Computed values

Hf6InBi (Pm-3, No. 200) by r2SCAN+rVV10 => calculated band gap 0.0 eV
LuSeO3F (P-1) by DFT (PBEsol) => mean electron effective mass 1.64 m_e
CaSnCd2O4 (P1, No. 1) by DFT (PBEsol) => mean electron effective mass 0.80 m_e
ordered VZrSe3.5Te0.5 (Pm, No. 6) by rev-vdW-DF2 => density of states within about 0.4 eV of the Fermi level 0.555 states/eV per atom, spin polarisation near the Fermi level 57.86 %, largest spin moment on one atom 1.257 μB
Pt5NiSb (P4/mmm, No. 123) by vdW-DF => net magnetic moment 0.0 μB/atom
huanzalaite (magnesium tungsten oxide) by M06-SX => calculated band gap 5.6 eV; vs measured: band gap = 4.06 eV (wolframite, monoclinic)
C8H8N2S2 (C2/c, No. 15), at 3 GPa by rVV10 => volume 9 Å³/atom
Y3C (R-3m, No. 166), at 1.5 GPa by DFT (PBEsol) => volume 24 Å³/atom
In4GaAlSb6 (Cm, No. 8) by DFT (PBEsol) => volume 33 Å³/atom
Ge3Si2C3 (Fmm2) by DFT (PBEsol) (remark: doubtful: the gap is so narrow that the bands may be crossed or inverted) => calculated band gap 0.1 eV
ordered MnHgS0.5Te1.5 (R3m, No. 160) by r2SCAN meta-GGA (remark: not the ground state) => formation energy -0.4 eV/atom
Zn2GaAl (C2/m), -1.2% biaxial strain in the (001) plane by HSE06 hybrid DFT (remark: doubtful: it relaxed to a cell whose proportions differ from the given one's by over 8%) => volume 16 Å³/atom